Computed values

crystal; symmetry; case; method; remark; calculated E_gap [eV]; experiment
ordered CdSe0.125Te0.875; Pmm2; on the lattice of Hg8SeTe7; r2SCAN+D4+SOC; -; 0.8; -
AgNaC2N2; R-3m; -; RS-DDH; -; 4.9; -
GaZnCo2Pt2Hf2; P-4m2; at 6 GPa; DFT (LDA); -; 0.0; -
MgBa2SO6; Fm-3m; on the lattice of Sr2MgSO6; mBJ; -; 3.9; -
PbSr4Se5; I4/mmm; on the lattice of Sr4PbS5; LAK; -; 1.8; -
V2PtS2Se4; C2/m; -; HSE06+D3(BJ); -; 0.0; -
Ba3PbO4; Amm2; -; DFT-HSE06; -; 2.7; -
TiZr2NbN2; Amm2; -; mBEEF; -; 0.0; -
Al3P2As; P3m1; at 1 GPa; DFT (LDA); -; 1.2; -
GaRh2Zr; Fm-3m; -; DFT-PBEsol; -; 0.0; -
LiBiO3; R3c; -; RS-DDH; -; 1.8; LiBiO3 (Pccn): optical gap 1.8 eV (diffuse reflectance)
Mn5Ni7; Cmmm; -; DFT-PBEsol; doubtful; 0.0; -
Co2Al; Fd-3m; -; DFT-HSE06; -; 0.0; -
Zn2RbI5; C2; -; M05-2X; -; 6.7; -
ScAlPAs; Cm; -; MS2; -; 0.4; -
gamma-Si3N4; Fd-3m; -; mTASK; -; 5.2; band gap 4.8 eV (cubic spinel, powder, soft X-ray absorption and emission spectroscopy)
Bi3S3O2; I4/mmm; at 2 GPa; evGW@r2SCAN; -; 0.7; -
Sn2Ba4SO7; C2/m; -; HISS+SOC; -; 4.0; -
SnTi2N; P6_3/mmc; +2% biaxial strain in the (0001) plane, other dimensions held; DFT-PBEsol; -; 0.0; -
ordered Ga0.625Al0.375Se0.875S0.125; P3m1; -; DSH; -; 2.2; -
V5Se2S2; C2/m; +3.6% biaxial strain in the (001) plane, other dimensions held; HSE12s; -; 0.0; -
CdSnAsSb; Cc; +2% uniaxial strain along [001], other dimensions held; DFT-r2SCAN; -; 0.0; -
TiNiO3; R32; R32 order with 88% unlike pairs; DFT-r2SCAN; not the ground state; 1.5; -
PdLa2P2; P6_3/mmc; at 1.5 GPa; DFT-PBEsol; -; 0.0; -